{"compound": "rhombohedral KNbO3", "space_group": "R3m", "system": "started as R3c", "method": "PBE", "formation energy [eV per atom]": -2.6, "measured": "KNbO3 (orthorhombic perovskite, Amm2): formation enthalpy = -1336 kJ/mol, or -2.769 eV/atom (powder, 298 K, oxide melt solution calorimetry with thermochemical cycle)"}
{"compound": "ordered In0.5Ga1.5O3", "space_group": "R3", "method": "PBE", "formation energy [eV per atom]": -1.7}
{"compound": "Ba2O6TaZr", "space_group": "P4/mmm", "method": "MACE-MPA-0 (machine-learned potential)", "formation energy [eV per atom]": -3.2}
{"compound": "Cs2F6Si", "space_group": "Fm-3m", "method": "PBE+D3", "formation energy [eV per atom]": -3.3, "measured": "formation enthalpy = -2801 kJ/mol (298 K)"}